Computed values

Calculations on the (100) surface of SrCl2 in Pnnm (13.2 Å film) with PBEsol yield a CBM depth below vacuum of 2.5 eV.
With PW91, we obtain for the (010) surface of TiSiN2O in Cc (8.7 Å film) a CBM depth below vacuum of 3.3 eV.
With LDA, we obtain for the (11-20) surface of NaAlSSe in R3m (5.4 Å film) a CBM depth below vacuum of 3.2 eV.
Calculations on a pyrite-type germanium(IV) oxide(001) slab (7.1 Å thin film) with r²SCAN yield a CBM depth below vacuum of 6.4 eV.
With PBE0@PBE, we obtain for an orthorhombic lithium gallium disulfide(010) slab (7.9 Å thin film) a CBM depth below vacuum of 2.7 eV.
Calculations on a Hg1 Pb1 S2(11-20) slab in R3m (8.2 Å thin film) with r²SCAN yield a CBM depth below vacuum of 3.7 eV.
With r2SCAN+rVV10, we obtain for the (100) facet of ZrO2 (zirconium(IV) oxide) in P4_2/nmc (5.4 Å thin film) a CBM depth below vacuum of 2.1 eV. As measured, ZrO2 (phase not stated) has an electron affinity of 2.07 eV.
Calculations on a (0001) film of SrCd2P2 (about 15 Å thick (on the ordered crystal's own axes), with Mg for the outermost Cd) with PBE yield a CBM depth below vacuum of 2.7 eV.
With PBE+D3, we obtain for a C1 K1(100) slab in Immm (4.7 Å thin film) a CBM depth below vacuum of 0.7 eV.
Calculations on a nanosheet of Ge1 Sb2 Se2 Te2 in R3m (thickness of 2 layers) with HSE06 (remark: doubtful) yield a CBM depth below vacuum of 5.6 eV.
Calculations on the (10-10) surface of wurtzite InN in P63mc (6.1 Å film) with r²SCAN yield a CBM depth below vacuum of 4.5 eV. In the lab, InN (P63mc) shows an electron affinity of 5.8 eV (approximate).
With PBE, we obtain for the (11-20) surface of ZrNbBSi in R3m (3.4 Å film) a CBM depth below vacuum of 4.1 eV.
Calculations on the (110) facet of CsCl (caesium chloride) in Pm-3m (14.0 Å thin film) with PBE yield a CBM depth below vacuum of 0.9 eV.
With AM05, we obtain for a slab model of the (10-10) surface of ZnTe (zinc telluride) (roughly 7 angstroms thick) a CBM depth below vacuum of 3.3 eV.
Calculations on a F1 N1 Sr1 Zn1(100) slab in P4/nmm (3.7 Å thin film) with HSE06@PBE yield a CBM depth below vacuum of 2.0 eV.
With r²SCAN, we obtain for a wurtzite zinc monoxide(10-10) slab in P6_3mc (11.2 Å thin film) a CBM depth below vacuum of 4.7 eV. When it is measured, the electron affinity is 4.6 eV ((10-10) face).
With LAK, we obtain for a nanosheet of O1 Pb2 S1 a CBM depth below vacuum of 2.8 eV.
With HSE06@PBE, we obtain for a sheet of ZnCd3Se4 in I-42m (5 layers) a CBM depth below vacuum of 4.6 eV.
With vdW-DF-cx, we obtain for a Mg1 Nb1 O6 Ta1(100) slab in P-42_1m (7.1 Å thin film) a CBM depth below vacuum of 5.1 eV.
Calculations on an ordered In0.5Ga0.5Sb(11-20) slab in P3m1 (9.1 Å thin film) with LDA yield a CBM depth below vacuum of 4.1 eV.
With PBEsol, we obtain for a nanosheet of ordered Hf0.8Zr0.2S2 a CBM depth below vacuum of 5.2 eV.
With LDA, we obtain for a nanosheet of ordered PtS0.5Se1.5 in Pm (thickness 1 layer) (remark: doubtful) a CBM depth below vacuum of 4.8 eV.
Calculations on an ordered ZnS0.5Se0.5(11-20) slab in P3m1 (5.9 Å thin film) with LDA yield a CBM depth below vacuum of 3.5 eV.
Calculations on an ordered Sn0.25Si0.75(11-20) slab in P3m1 (d_slab = 4.1 Å, hydrogen termination) with LDA yield a CBM depth below vacuum of 3.0 eV.
Calculations on the (11-20) surface of H2Cd2O2BrCl in P3m1 (5.5 Å film) with r²SCAN yield a CBM depth below vacuum of 4.0 eV.
Calculations on a nanosheet of ordered GeSe0.5Te0.5 in P2_1/m (thickness of 2 layers) with LDA yield a CBM depth below vacuum of 3.7 eV.
Calculations on a slab model of the (110) surface of ordered Zn0.5Cd0.5O (slab thickness ca. 9 Å, Miller indices {100} in the underlying cubic lattice, Sr substitution at the outermost Cd positions) with r²SCAN yield a CBM depth below vacuum of 2.2 eV.
Calculations on a sheet of SnSSe in P63mc (3 layers) with PBEsol+D3(BJ) (remark: doubtful) yield a CBM depth below vacuum of 5.9 eV.
Calculations on the (11-20) facet of ZnSiP2 (zinc silicon diphosphide) in R3m (7.6 Å thin film) with PBE yield a CBM depth below vacuum of 4.8 eV.
Calculations on an orthorhombic tritantalum pentanitride(001) slab (15.5 Å thin film) with r²SCAN yield a CBM depth below vacuum of 3.4 eV.
With HSE06@PBE, we obtain for the (001) surface of monoclinic HfO2 in P21/c (7.8 Å film) a CBM depth below vacuum of 2.4 eV. In the lab, HfO2 (phase not stated) shows an electron affinity of 2.7 eV.
Calculations on a nanosheet of ordered CrOBr0.75Cl0.25 with HSEsol (remark: doubtful) yield a CBM depth below vacuum of 4.0 eV.